Calculations on orthorhombic AgK3Sr in No. 63 with time-dependent LDA yield an energy loss at the strongest EEL peak by time-dependent density functional theory of 4 eV.

Calculations on tetragonal As2BiO8Sm in No. 82 with r²SCAN yield an E_f of -2.02 eV per atom.

Calculations on SmInO3 in P63cm with r²SCAN yield a density of 7.09 g/cm3 and a decomposition energy ΔEd (compound minus competing phases) of -15 meV atom⁻¹.

With PBE, of the electrons alone, we obtain for orthorhombic BrLaS in No. 31 a refractive index n of 2.284 and a birefringence Δn of 0.140.

With HSE, we obtain for tetragonal OTeTh in No. 129 a calculated direct band gap of 1.42 eV. In the lab, it shows an optical gap of 1.45 eV (at an unstated temperature, by optical absorption, on a single crystal).

Calculations on P-Cu2S4W with r²SCAN+rVV10 yield a density of 4.85 g/cm3, a decomposition energy ΔEd (compound minus competing phases) of 46 meV atom⁻¹ and a cohesive energy (E_coh) of 4.65 eV per atom.

Calculations on orthorhombic KSbTe in No. 67 with r²SCAN+rVV10 yield a density of 4.32 g/cm3, a decomposition energy ΔEd (compound minus competing phases) of 270 meV atom⁻¹, a cohesive energy (E_coh) of 2.53 eV per atom and a Fermi-level density of states of 0.47 per eV per atom.

With HSE, we obtain for Y2(SO4)3 in C222 a calculated direct band gap of 7.21 eV.

With r²SCAN+rVV10, an upper bound, we obtain for rhombohedral ordered K0.5Na0.5NbO3 in No. 146 a polar well depth of 6.9 meV atom⁻¹ and a polarisation reversal barrier of 6.9 meV atom⁻¹.

With r²SCAN, we obtain for LiPtCuSi in F-43m a density of 9.56 g/cm3, a cohesive energy (E_coh) of 4.41 eV per atom and a Fermi-level density of states of 0.31 per eV per atom.

With r²SCAN+rVV10, from the optical spectrum, we obtain for tetragonal LiPbSb2 in No. 123 a free-carrier plasma frequency ωp of 9.04 eV.

Calculations on tetragonal CaHRh in No. 123 with r²SCAN yield a volume per atom of 14.3 Å^3/atom.

Calculations on orthorhombic Ga5Mg3Sr2 in No. 21 with r²SCAN yield a resistivity ρ at 300 K of 19.1 μΩ·cm.

Calculations on vacancy-ordered double perovskite Br6K2Pt with rev-vdW-DF2 yield an E_f of -1.01 eV per atom. In experiments on it, the formation enthalpy is -1040 kJ/mol (single crystal, 298 K).

Calculations on triclinic NbS3 with r²SCAN+rVV10 yield an effective hole mass mh* along the direction of largest mass of 8.56 m0, a splitting between the top two valence bands at the VBM of 0.62 eV, a closest approach in energy of the next band to the lowest conduction band in the vicinity of the CBM of 0.03 eV, a smallest energy separation to the next band among states near the valence band maximum of 0.18 eV and a mean conduction-band effective mass parallel to the layers of 0.46 m0.

With r²SCAN, we obtain for trigonal ClZr in No. 164 a current spin polarization (I_maj − I_min)/(I_maj + I_min) of 0.0 %, a ħω_p (minimum over directions) of 0.26 eV, a largest principal value of the plasma frequency tensor of 2.87 eV, a ρλ figure of merit of 23.9 10⁻¹⁶ Ω m², a resistivity times electron mean free path along the axis where the product is smallest of 16.0 10⁻¹⁶ Ω m² and a square root of the Fermi-surface average of v_F² of 2.44 10⁵ m/s.

Calculations on monoclinic ClInS in No. 11 with vdW-DF3-opt2 yield an E_f of -0.89 eV per atom.

With r²SCAN, we obtain for vacancy-ordered double perovskite Cl6Cs2Hf a volume per atom of 32.1 Å^3/atom.

Calculations on Y3Sc3OsTe2 in P-62m with r²SCAN yield an E_f of -0.87 eV per atom.

With r²SCAN, we obtain for monoclinic BeNa2O4Si in No. 8 a volume per atom of 10.9 Å^3/atom. When BeNa2O4Si (Pca21) is measured, the volume is 10.51 Å³/atom (diffraction).

With r²SCAN+rVV10, we obtain for HgScI5 in I-4 a magnetic moment of 0.00 Bohr magnetons per atom.

With HSE, we obtain for rhombohedral BS2Tl in No. 166 a calculated bandgap of 2.42 eV.

With r²SCAN, with a core hole, we obtain for tetragonal Nb4O6Rb in No. 123 a site-averaged oxygen 1s XPS binding energy calculated with a core hole of 530.31 eV and a range of O 1s core-level binding energies across sites of 1.97 eV.

With mBJ, we obtain for hexagonal ordered TlI0.5Br0.5 in No. 194 a calculated offset of the smallest direct gap above Eg from the modified Becke–Johnson (mBJ) potential of 0.00 eV.